Simulation summary

Crystal; Symmetry; System; Functional; Remark; Result; observed
Ba2HfSe4; I4/mmm, No. 139; -; DFT (r2SCAN); -; "lattice constant a 5.162 angstrom; c 16.42 angstrom; density 5.837 g/cc; average nearest-neighbor distance 2.788 angstrom"; -
ordered Cs0.5Rb0.5AuBrF2; Cm, No. 8; -; DFT-PBEsol; doubtful; lattice constant a 10.10 angstrom; -
ordered Ge0.25Si0.75; R-3, No. 148; uniaxial [0001] strain of -0.5%; DFT (r2SCAN); -; "lattice constant a 9.515 angstrom; c 5.774 angstrom; density 3.453 g/cc; average nearest-neighbor distance 2.344 angstrom; d_min(Ge–first shell) 2.430 angstrom; longest Ge bond length in the first coordination shell 2.445 angstrom"; -
B6P; R-3m, No. 166; -; DFT-PBEsol; -; "lattice constant a 5.970 angstrom; c 11.78 angstrom; density 2.626 g/cc; average nearest-neighbor distance 1.761 angstrom; d_min(P–first shell) 1.909 angstrom; longest P bond length in the first coordination shell 1.909 angstrom"; a = 5.984, c = 11.85 Å (rhombohedral, hexagonal axes), density = 2.6 g/cm³ (crystal or theoretical maximum density)
W3Se2Te4; P-6m2, No. 187; -; r2SCAN+rVV10; -; "lattice constant a 3.451 angstrom; c 21.54 angstrom; density 9.116 g/cc; average nearest-neighbor distance 2.660 angstrom; d_min(Te–first shell) 2.708 angstrom; longest Te bond length in the first coordination shell 2.708 angstrom"; -
RhAsSe; P213; at 20 GPa; DFT (r2SCAN); -; "lattice constant a 5.760 angstrom; density 8.927 g/cc; average nearest-neighbor distance 2.372 angstrom; d_min(Rh–first shell) 2.380 angstrom; longest Rh bond length in the first coordination shell 2.420 angstrom; dilatation ΔV/V -10.16 %"; RhAsSe (pyrite-type derivative) at ambient pressure: density = 8.16 g/cm³ (298 K, X-ray density)
LaAg5F8; I-4m2, No. 119; -; hybrid DFT (HSE06); -; "lattice constant a 7.665 angstrom; c 7.551 angstrom; density 6.215 g/cc; average nearest-neighbor distance 2.407 angstrom"; -
Pd2Au; I4/mmm, No. 139; -; DFT (r2SCAN); -; "lattice constant a 2.802 angstrom; c 12.04 angstrom; density 14.40 g/cc; average nearest-neighbor distance 2.780 angstrom; shortest Au nearest-neighbor distance 2.802 angstrom"; -
MgCd3Hg2S6; P3m1, No. 156; uniaxial [11-20] strain of +1.6%; hybrid DFT (HSE06); -; "lattice constant a 4.148 angstrom; c 20.14 angstrom; density 5.223 g/cc; average nearest-neighbor distance 2.529 angstrom; d_min(Mg–first shell) 2.456 angstrom; longest Mg bond length in the first coordination shell 2.507 angstrom"; -
CaPb2SnTe4; P2/m, No. 10; -; DFT (r2SCAN); -; "lattice constant a 7.924 angstrom; lattice parameter b 4.567 angstrom; c 7.926 angstrom; density 6.652 g/cc; average nearest-neighbor distance 3.215 angstrom; angle between the a and c axes of the conventional cell 109.4 °"; -
pyrochlore Lu2V2O7; Fd-3m, No. 227; at 12 GPa; DFT (r2SCAN); -; "lattice constant a 9.738 angstrom; density 8.111 g/cc; average nearest-neighbor distance 1.958 angstrom; d_min(Lu–first shell) 2.108 angstrom; longest Lu bond length in the first coordination shell 2.108 angstrom; dilatation ΔV/V -4.797 %"; Lu2V2O7 (Fd-3m) at ambient pressure: a = 9.94 Å (powder XRD)
CaZn3SeTe3; R3m, No. 160; (0001) plane strained biaxially by +1.6%; DFT (r2SCAN); -; "lattice constant a 4.453 angstrom; c 43.23 angstrom; density 4.684 g/cc; average nearest-neighbor distance 2.628 angstrom; d_min(Zn–first shell) 2.467 angstrom; longest Zn bond length in the first coordination shell 2.708 angstrom"; -
TaWGeSi3; P4mm, No. 99; -; DFT (r2SCAN); -; "lattice constant a 3.267 angstrom; c 8.064 angstrom; density 10.07 g/cc; average nearest-neighbor distance 2.640 angstrom"; -
LuScB2O6; R-3, No. 148; uniaxial [0001] strain of -1%; hybrid DFT (HSE06); -; "lattice constant a 4.847 angstrom; c 15.65 angstrom; density 5.280 g/cc; average nearest-neighbor distance 1.536 angstrom; d_min(Sc–first shell) 2.119 angstrom; longest Sc bond length in the first coordination shell 2.119 angstrom"; -
Hg2SiS4; I-4; -; DFT (r2SCAN); -; "lattice constant a 5.463 angstrom; c 10.94 angstrom; density 5.673 g/cc; average nearest-neighbor distance 2.264 angstrom; mean S NN distance 2.139 angstrom"; -
RbHS; P2_1/m, No. 11; -; DFT (r2SCAN); -; "lattice constant a 4.595 angstrom; lattice parameter b 5.133 angstrom; c 6.901 angstrom; density 2.469 g/cc; average nearest-neighbor distance 1.918 angstrom; angle between the a and c axes of the conventional cell 101.6 °"; -
yavapaiite-type SrGeP2O8; C2/m, No. 12; -; DFT (r2SCAN); -; "lattice constant a 7.851 angstrom; lattice parameter b 5.091 angstrom; c 7.349 angstrom; density 3.971 g/cc; average nearest-neighbor distance 1.644 angstrom; angle between the a and c axes of the conventional cell 94.30 °"; -
GaAl2B2As5; R3m, No. 160; -; DFT (r2SCAN); -; "lattice constant a 3.768 angstrom; c 46.71 angstrom; density 4.511 g/cc; average nearest-neighbor distance 2.239 angstrom"; -
SO2Cl2; Fdd2, No. 43; at 6 GPa; r2SCAN+D3(BJ); -; "lattice constant a 9.188 angstrom; lattice parameter b 12.95 angstrom; c 5.551 angstrom; density 2.716 g/cc; average nearest-neighbor distance 1.644 angstrom; d_min(Cl–first shell) 1.981 angstrom"; -
WMo2S5Te; Cm; -; r2SCAN+D3(BJ); -; "lattice constant a 13.02 angstrom; lattice parameter b 3.229 angstrom; c 9.921 angstrom; density 6.323 g/cc; average nearest-neighbor distance 2.432 angstrom; angle between the a and c axes of the conventional cell 123.3 °"; -
ordered In0.5Al0.5P; P3m1, No. 156; at 4 GPa; DFT (r2SCAN); -; "lattice constant a 3.944 angstrom; c 6.516 angstrom; density 3.855 g/cc; average nearest-neighbor distance 2.379 angstrom; d_min(P–first shell) 2.331 angstrom; longest P bond length in the first coordination shell 2.517 angstrom"; -
NiIn2; Fm-3m; -; DFT (r2SCAN); -; "lattice constant a 6.165 angstrom; density 8.173 g/cc; average nearest-neighbor distance 2.670 angstrom; average bond length from Ni to its 8 closest atoms 2.670 angstrom"; -
Al4N2AsSb; Pmm2, No. 25; -; DFT (r2SCAN); -; "lattice constant a 3.173 angstrom; lattice parameter b 7.560 angstrom; c 5.536 angstrom; density 4.159 g/cc; average nearest-neighbor distance 2.087 angstrom; average bond length from Al to its 2 closest atoms 1.964 angstrom"; -
ordered In0.25Ga0.5Al0.25Sb; I-4, No. 82; uniaxial [110] strain of +1%; DFT (r2SCAN); -; "lattice constant a 6.283 angstrom; c 12.41 angstrom; density 5.207 g/cc; average nearest-neighbor distance 2.683 angstrom; d_min(In–first shell) 2.817 angstrom; longest In bond length in the first coordination shell 2.824 angstrom"; -
Gd3CuO6; P-1, No. 2; -; DFT-PBEsol; -; "lattice constant a 3.663 angstrom; lattice parameter b 5.423 angstrom; c 6.773 angstrom; density 7.992 g/cc; average nearest-neighbor distance 2.043 angstrom"; -
Mg3BN3; P4/mmm, No. 123; -; hybrid DFT (HSE06); -; "lattice constant a 3.081 angstrom; c 7.854 angstrom; density 2.802 g/cc; average nearest-neighbor distance 1.748 angstrom; d_min(B–first shell) 1.337 angstrom; longest B bond length in the first coordination shell 1.337 angstrom"; Mg3BN3 (tetragonal, high-pressure phase): density = 2.8 g/cm³ (calculated from lattice parameters)
Zr4AgGa; I422, No. 97; -; DFT (r2SCAN); doubtful: the k-mesh, or the interpolation on it, may be too coarse; "lattice constant a 6.889 angstrom; c 5.256 angstrom; average bond length from Ag to its 2 closest atoms 2.628 angstrom"; -
CsLiTeCl6; P312; at 2 GPa; DFT (r2SCAN); -; "lattice constant a 6.473 angstrom; c 7.461 angstrom; density 2.945 g/cc; average nearest-neighbor distance 2.594 angstrom; d_min(Cs–first shell) 3.299 angstrom; longest Cs bond length in the first coordination shell 3.299 angstrom"; -
Ba4PbO5; I4, No. 79; (001) plane strained biaxially by +3%; DFT (r2SCAN); -; "lattice constant a 8.850 angstrom; c 5.477 angstrom; density 6.477 g/cc; average nearest-neighbor distance 2.606 angstrom; d_min(Pb–first shell) 2.150 angstrom; longest Pb bond length in the first coordination shell 2.150 angstrom"; -
ordered In0.4Ga0.6P0.4As0.6; Imm2, No. 44; (001) plane strained biaxially by +2%; hybrid DFT (HSE06); -; "lattice constant a 4.139 angstrom; lattice parameter b 4.159 angstrom; c 28.45 angstrom; density 4.920 g/cc; average nearest-neighbor distance 2.480 angstrom; d_min(Ga–first shell) 2.432 angstrom"; -
ordered GeS0.25Se0.25Te0.5; R3m, No. 160; (0001) plane strained biaxially by -1.5%; DFT (r2SCAN); -; "lattice constant a 3.965 angstrom; c 44.02 angstrom; density 5.458 g/cc; average nearest-neighbor distance 2.673 angstrom; d_min(Ge–first shell) 2.556 angstrom; longest Ge bond length in the first coordination shell 3.337 angstrom"; -
alpha-SrAl2O4; -; -; DFT (r2SCAN); -; "lattice constant a 5.164 angstrom; lattice parameter b 8.809 angstrom; c 8.445 angstrom; density 3.561 g/cc; average nearest-neighbor distance 1.860 angstrom; angle between the a and c axes of the conventional cell 93.50 °"; a = 8.447, b = 8.816, c = 5.163 Å (diffraction, on the paper's own axes)